First-principles data

At the PET-MAD-S 1.6 (machine-learned potential) level, zinc-blende magnesium telluride (under uniaxial strain of -4.5% in the [111] direction, other dimensions fixed) shows an energy relative to the unstrained cell of 13.12 meV/atom and a uniaxial stress, positive in tension of -2.799 GPa.
At the r²SCAN level, Cr5Fe3Mn3Si5 [R3m, rhombohedral] (under biaxial strain of +3% in the (0001) plane) (remark: doubtful) shows a lattice constant a of 8.355 Å, a lattice constant c of 9.981 Å, a density of 6.050 g/cm³, a mean distance to the nearest neighbour of 2.452 Å, a shortest distance from Si to its first shell of neighbours of 2.377 Å and a longest distance from Si to its first shell of neighbours of 2.999 Å.
According to PBEsol+DMFT, Mg3Rh4Ti [P4/mmm, tetragonal] (+1.2% axial strain in the [001] direction) has a largest lasting moment of a d shell in the paramagnet of 0.083 μB, a largest instantaneous moment of a d shell of 1.542 μB and a mass enhancement of the quasiparticles of 1.112.
According to SevenNet-0 (machine-learned potential), ordered Sn0.5Ge0.125Si0.375 [Cm, monoclinic] (biaxially strained by +1.6% in the (001) plane, cell otherwise fixed) has an energy relative to the unstrained cell of 4.691 meV/atom and a mean in-plane stress, positive in tension of 1.632 GPa.
At the EAM (force field) level, MgNi2Zr [P42/mmc, tetragonal] shows a shear modulus (Hill average) of 36.97 GPa, a Young's modulus (Hill average) of 98.70 GPa, a highest zone-centre vibration of the computed cell of 362.7 cm⁻¹, an energy relative to the Fm-3m order of -60.17 meV/atom, a Poisson's ratio (Hill average) of 0.335 and a longitudinal speed of sound in a polycrystal of 5.016 km/s.
According to DFT-LDA, AsBiS4 [I-4, tetragonal] has a theoretical band gap of 0.32 eV.
At the r²SCAN level, ordered Hg0.25Zn0.75S0.25Se0.75 [Cm, monoclinic] (under biaxial strain of +1.2% in the (001) plane) shows a longest distance from Zn to its first shell of neighbours of 2.493 Å and a strain normal to the (001) plane of -1.269 %.
At the PBEsol+DMFT level, AuMnS2 [C2/c] (on the lattice of AuCoS2) shows a largest lasting moment of a d shell in the paramagnet of 2.207 μB and a largest instantaneous moment of a d shell of 2.643 μB.
At the r²SCAN level, BiGa2Mg5 [I4/mmm, tetragonal] (under biaxial strain of -0.8% in the (001) plane) shows a density of states within about 0.2 eV of the Fermi level of 0.374 states/eV per atom, an energy relative to the unstrained cell of 0.671 meV/atom and a mean in-plane stress, positive in tension of -0.669 GPa.
According to BLYP, AlIr6Zr [P4/mmm, tetragonal] (under uniaxial strain of +2% in the [001] direction, other dimensions fixed) has a density of states within about 0.2 eV of the Fermi level of 0.904 states/eV per atom.
At the HSEsol level, a 2D sheet of B3GaN2P2 (+2% in-plane uniaxial strain perpendicular to the shortest lattice vector) (remark: doubtful) shows an ionization potential of 5.76 eV.
According to v2-sregTM, MoO8Ta2 [Cmm2, orthorhombic] has a theoretical band gap of 1.39 eV.
At the LAK level, ordered Mg0.5Hg0.5GeP2 [I-4, tetragonal] shows a median energy of the optical transitions of 4.459 eV.
At the HSE level, RhS4Se2V2 [P3m1, trigonal] shows a magnetic moment of 0.23 μB/atom.
According to evGW@r2SCAN, LiBa4Ta3O12 [Im-3m] has an onset of strong absorption (10 per μm) of 5.534 eV, a reflectance at 589 nm of 11.81 %, a refractive index at 589 nm of 2.047, an extinction coefficient at 589 nm of 0.000, a refractive index at 193 nm of 2.812 and an extinction coefficient at 193 nm of 0.405.
According to MACE-MPA-0 (machine-learned potential), Pd4Zn3Al [I4/mmm] (remark: doubtful: it relaxed to a cell whose proportions differ from the given one's by over 8%) has a formation energy of -0.65 eV/atom.
According to HSE, wurtzite-stannite Cu2MgSe4Si (+0.5% axial strain in the [010] direction) has a lattice constant a of 7.962 Å, a lattice constant b of 6.865 Å, a lattice constant c of 6.530 Å, a density of 4.609 g/cm³, a mean distance to the nearest neighbour of 2.357 Å and a shortest distance from Se to its first shell of neighbours of 2.284 Å. In the lab, Cu2MgSe4Si (Pmn21) shows a = 7.953, b = 6.797, c = 6.507 Å (293 K, diffraction, on the paper's own axes). In the lab, unstrained Cu2MgSe4Si (orthorhombic, Pmn21) shows a density of 4.676 g/cm³ (single crystal, calculated from X-ray cell).
At the GGA-PBEsol level, tungsten tetraboride [Immm, orthorhombic] shows a density of states within about 0.2 eV of the Fermi level of 0.083 states/eV per atom.
At the GGA-PBEsol level, Ag3Zr [Pm-3m, cubic] (in the VAg3 lattice) shows a density of states within about 0.2 eV of the Fermi level of 1.400 states/eV per atom and a mean Fermi velocity of 2.615 10⁵ m/s.
According to GGA-PBEsol, GeInMg2Sr [I4mm, tetragonal] (at a pressure of 1.5 GPa) has a density of states within about 0.2 eV of the Fermi level of 0.272 states/eV per atom.
According to DFT-LDA, La2LiNbO6 [R3, rhombohedral] has a theoretical smallest direct gap of 3.578 eV.
According to r2SCAN+D4, C8H4N2S2 [P21/c, monoclinic] (at a pressure of 1.5 GPa) has a theoretical band gap of 2.96 eV.
According to vdW-DF-cx, Ga2MgY3 [P4/mmm, tetragonal] has a density of states within about 0.2 eV of the Fermi level of 0.633 states/eV per atom.
At the SCAN level, NbCu3 [Fm-3m] shows a density of states within about 0.2 eV of the Fermi level of 0.357 states/eV per atom and a mean Fermi velocity of 4.316 10⁵ m/s.
According to PET-OMat-S (machine-learned potential), CrGa2O8Te [Cmmm, orthorhombic] has a shear modulus (Hill average) of 78.99 GPa, a Young's modulus (Hill average) of 206.4 GPa, a Poisson's ratio (Hill average) of 0.306, a longitudinal speed of sound in a polycrystal of 6.988 km/s, a transverse speed of sound in a polycrystal of 3.693 km/s and an elastic Debye temperature of 558.1 K.
According to r2SCAN+D4, Al4As3Ga2Sb3 [Cm, monoclinic] has a theoretical band gap of 0.50 eV.
At the GGA-PBEsol level, AuCo2In3Ni4 [Pm, monoclinic] (under biaxial strain of -0.75% in the (001) plane) shows a magnetic moment of 0.40 μB/atom.
According to GGA-PBEsol, Heusler Co2HfSn [Fm-3m, cubic] has a density of 11.74 g/cm³, a mean distance to the nearest neighbour of 2.671 Å, a lattice constant a of 6.169 Å and a mean distance from the Hf site to its 8 nearest neighbours of 2.671 Å. In experiments on Co2HfSn (Fm-3m), the density is 11.56 g/cm³ (AlCu2Mn type, X-ray density) and a = 6.218 Å (L2_1).
According to rSCAN, scandium disilicide [I4/mmm, tetragonal] (remark: doubtful: it includes the strain energy of another functional's geometry) has an energy relative to the Cmcm structure of 272.3 meV/atom.
According to r²SCAN, Co3O4Sr [Cmmm, orthorhombic] has a volume of 13.1 Å³/atom.
At the GGA-PBEsol level, In2Sn [Fm-3m] shows a formation energy of 0.06 eV/atom.
At the r2SCAN+rVV10 level, Ag3Al6CoNi2 [Pm, monoclinic] shows a theoretical band gap of 0.00 eV.